In the lab, BaBiO3 (R-3) shows a volume of 16.52 Å³/atom (diffraction). With HISS, we obtain for rhombohedral barium bismuthate a volume of 16.2 Å³/atom.
With PET-OMat-S (machine-learned potential), we obtain for trigonal Au1 In2 Pd2 in P3m1 an elastic constant C44 of 14.85 GPa, a Poisson's ratio (Hill average) of 0.392, a longitudinal speed of sound in a polycrystal of 3.392 km/s, a transverse speed of sound in a polycrystal of 1.429 km/s and an elastic Debye temperature of 177.2 K.